Calculated properties

PET-MAD-S 1.6 (machine-learned potential) run on TiTa2NbC4 [#12], +2% uniaxial strain along [100] finished: cell volume per atom = 11.0 A^3/atom
GGA-PBEsol run on SnGe2Si3N8 [#12], +2.4% uniaxial strain along [100] finished: frequency of the lowest Γ-point optical mode (negative values denote imaginary frequencies) = 109.5 cm^-1
r²SCAN run on ZnSiCl6 [#148] finished: cell volume per atom = 20.5 A^3/atom
GGA-PBE run on cubic BaZrO3 [Pm-3m], +1.6% biaxial strain in the (110) plane finished: strain energy Es = 6.529 meV/atom, avg. in-plane stress (+ = tension) = 4.460 GPa
r²SCAN run on SrTiO3 [Amm2] finished: cell volume per atom = 12.0 A^3/atom; vs lab value: SrTiO3 (Pm-3m): volume 11.91 Å³/atom (diffraction)
GGA-PBE run on CdSiMoO6 [P312] finished: calculated direct band gap = 2.122 eV
GGA-PBE run on tungsten monocarbide [#186], +1.2% biaxial strain in the (0001) plane finished: N(E) within ~0.2 eV of EF = 0.478 states/eV per atom, strain energy Es = 6.373 meV/atom, avg. in-plane stress (+ = tension) = 6.938 GPa
revPBE+D3(BJ) run on InGaP2 [#156], P3m1 order with 50% unlike pairs (remark: doubtful: it includes the strain energy of another functional's geometry) finished: total energy minus that of the P3m1 configuration in which 25% of pairs are unlike = 0.731 meV/atom
r²SCAN run on SiGe7 [#8], +1% biaxial strain in the (010) plane finished: longest Ge bond length in the first coordination shell = 2.490 Å, strain perpendicular to the (010) plane = -0.356 %
HSE run on RbNaCuBr4 [#119] finished: net spin moment = 0.14 μ_B/atom
HSE06@PBE run on CdZn3O4 [Cm], at 12 GPa finished: calculated band gap = 2.01 eV; vs lab value: CdZn3O4 (alloy, P63mc): band gap 2.46 eV (film, near-band-edge luminescence)
AM05 run on Mg2GeSnO6 [#9], +1.5% biaxial strain in the (100) plane finished: mh* (harmonic average over directions) = 4.243 m₀